Computed values

compound	space group	case	method	formation energy [eV/atom]	lab value
CuAuI4	P2/c	no spin	hybrid DFT (HSE06)	-0.17	-
Li2GeBr4	P4/mmm	-	r2SCAN+rVV10	-1.15	-
CH4O3Se	No. 2	-	r2SCAN+rVV10	-0.58	-
Cu2NiO3	No. 15	-	DFT (r2SCAN)	-0.85	-
Na2Se	P4/nmm	no spin	DFT (PBE)	-1.01	Na2Se (Fm-3m): formation enthalpy = -343 kJ/mol (reaction calorimetry in liquid ammonia)
Cu2PNS2	No. 36	-	DFT (r2SCAN)	-0.20	-
Ca2CoNi2Rh	C2/m	-	DFT (r2SCAN)	-0.17	-
YScGe	Cmcm	-	DFT (r2SCAN)	-0.82	-